Calculations on CSe2 (P42/mnm) with r2SCAN+D3(BJ) yield a volume of 30.7 Å³ per atom. With r2SCAN+SOC, we obtain for ordered Zr₀.₅Ti₀.₅C (#164) a volume of 11.6 Å³ per atom. Calculations on CuZr2Sb3 (P-4m2) with WC yield a volume of 21.4 Å³ per atom. Experiment gives CuZr2Sb3 (P-4m2) a volume of 22.51 Å³/atom (diffraction). With DFT-PBEsol, we obtain for In3Sb2As (I4/mmm) a volume of 25.7 Å³ per atom. With DFT-r2SCAN, we obtain for CuRuMg₂ (#123) ((110) in-plane biaxial strain of +1%) a volume of 15.0 Å³ per atom. With PET-OMat-S (machine-learned potential), we obtain for Au2In2S3Te (C2) a volume of 28.0 Å³ per atom. With EAM (force field), we obtain for Ag₇Co₃ (#12) a volume of 15.4 Å³ per atom. Calculations on W₃N (#182) with PET-MAD-S 1.6 (machine-learned potential) yield a volume of 13.2 Å³ per atom.